Computed values

crystal	symmetry	functional	calculated VBM–CBM gap [eV]	lab value
Al$_{5}$C$_{3}$N	P6$_{3}$/mmc	GW (G0W0 from r²SCAN)	2.66	Al5C3N (alloy, P63/mmc): band gap 2.2 eV